Computed values

When HgZnSe2 in P3m1 (on the lattice of HgZnS2) is calculated with Stillinger-Weber (force field) (remark: without LO-TO splitting), the highest optical phonon frequency at Γ is 357 cm⁻¹.

When CdZnGa4O8 in C2/m is calculated with SevenNet-0 (machine-learned potential) (remark: without LO-TO splitting), the highest optical phonon frequency at Γ is 657 cm⁻¹.

When NaCl-type lithium hydride is calculated with r2SCAN (remark: without LO-TO splitting), the highest optical phonon frequency at Γ is 616 cm⁻¹. When it is measured, the highest zone-centre phonon is 592 cm⁻¹ (zone-centre TO phonon).

We ran PBEsol on Ba2BiTaO6 in Pmm2 (remark: without LO-TO splitting) and found that its highest optical phonon frequency at Γ is 775 cm⁻¹.